DFT results

tetragonal ordered AlP0.5Sb0.5 (P-4m2, tetragonal), +0.75% [001] uniaxial strain by LDA -> hole mass (harmonic mean over directions) 0.235 m_e, energy relative to the unstrained cell 0.283 meV/atom, uniaxial stress, positive in tension 0.518 GPa
zinc-blende InP (F-43m, cubic), +1.2% [110] uniaxial strain by GGA-PBE -> hole mass (harmonic mean over directions) 0.087 m_e, energy relative to the unstrained cell 0.954 meV/atom, uniaxial stress, positive in tension 0.982 GPa [experiment: unstrained InP (F-43m): hole mass = 0.64 m_e (weighted average)]
rhombohedral ordered Ga0.5In0.5N (R-3m, rhombohedral) by WC (remark: doubtful) -> hole mass (harmonic mean over directions) 0.594 m_e
3C-CSi, (110) in-plane biaxial strain of +1.5% by GGA-PBEsol -> hole mass (harmonic mean over directions) 0.493 m_e, shear modulus (Hill average) 181.9 GPa, Young's modulus (Hill average) 419.0 GPa, energy relative to the unstrained cell 7.712 meV/atom, mean in-plane stress, positive in tension 8.041 GPa [experiment: unstrained CSi (3C, F-43m): hole mass = 0.45 m_e; unstrained CSi (sphalerite, F-43m): Young's modulus = 470 GPa; unstrained CSi (β, F-43m): shear modulus = 191 GPa]
monoclinic ordered Sc0.5Al0.5N (C2/m, monoclinic) by LAK -> hole mass (harmonic mean over directions) 0.510 m_e
rock-salt ClLi (Fm-3m, cubic) by r2SCAN+D3(BJ) -> hole mass (harmonic mean over directions) 1.138 m_e
half-Heusler GeHfPt (F-43m, cubic), +2.4% [001] uniaxial strain by GGA-PBE -> hole mass (harmonic mean over directions) 0.309 m_e
B6O (R-3m), -3% biaxial strain in the (0001) plane by LAK (remark: doubtful) -> hole mass (harmonic mean over directions) 0.563 m_e
trigonal AlBaGeH (P3m1, trigonal) by BLYP (remark: doubtful) -> hole mass (harmonic mean over directions) 0.267 m_e
MgZnSSe (Pmm2), +2.4% biaxial strain in the (010) plane, other dimensions held by GLLB-SC -> hole mass (harmonic mean over directions) 0.510 m_e
tetragonal AlIn2P3 (I-4m2, tetragonal) by r²SCAN -> hole mass (harmonic mean over directions) 0.243 m_e
tetragonal GaN2Y (P-4m2, tetragonal), (001) in-plane biaxial strain of -1% by r²SCAN -> hole mass (harmonic mean over directions) 1.395 m_e, energy relative to the unstrained cell 1.403 meV/atom, mean in-plane stress, positive in tension -1.428 GPa
rock-salt PbSe (Fm-3m, cubic), (001) in-plane biaxial strain of +2.25% by GGA-PBE -> hole mass (harmonic mean over directions) 0.131 m_e, energy relative to the unstrained cell 11.00 meV/atom, mean in-plane stress, positive in tension 2.435 GPa [experiment: unstrained PbSe (halite, Fm-3m): hole mass = 0.34 m_e]
rhombohedral BeSe2Zn (R3m, rhombohedral) by GGA-PBEsol -> hole mass (harmonic mean over directions) 0.324 m_e
rock-salt SrS (Fm-3m), +3% shear strain between [001] and [110] by PBE+D3 -> hole mass (harmonic mean over directions) 0.577 m_e, energy relative to the unstrained cell 1.898 meV/atom, shear stress 0.744 GPa
rock-salt BaTe (Fm-3m, cubic), (001) in-plane biaxial strain of +2% by WC -> hole mass (harmonic mean over directions) 0.356 m_e
tetragonal Al2GaP2Sb (I-4m2, tetragonal), at the lattice parameters of GaAl2P2As by rSCAN (remark: doubtful) -> hole mass (harmonic mean over directions) 0.265 m_e
tetragonal ordered LiAl0.5Ga0.5Te2 (I-4, tetragonal) by optB88-vdW -> hole mass (harmonic mean over directions) 0.366 m_e
wurtzite CdTe (P63mc) by LDA -> hole mass (harmonic mean over directions) 0.157 m_e [experiment: CdTe (F-43m): hole mass = 0.72 mₑ (of the heavy hole)]
Cu3InGa2O6 (C2/m) by GGA-PBEsol (remark: doubtful) -> hole mass (harmonic mean over directions) 2.501 m_e
rhombohedral perovskite KNbO3 by LAK (remark: doubtful) -> hole mass (harmonic mean over directions) 1.660 m_e
Ba3Al3Si2GeH3 (R3) by r2SCAN+D3(BJ) -> hole mass (harmonic mean over directions) 1.500 m_e
orthorhombic As2OSi2 (Cmc2_1, orthorhombic) by mBJ -> hole mass (harmonic mean over directions) 0.724 m_e
cubic Li8O3Te (Pm-3m, cubic) by GGA-PBE (remark: doubtful) -> hole mass (harmonic mean over directions) 1.087 m_e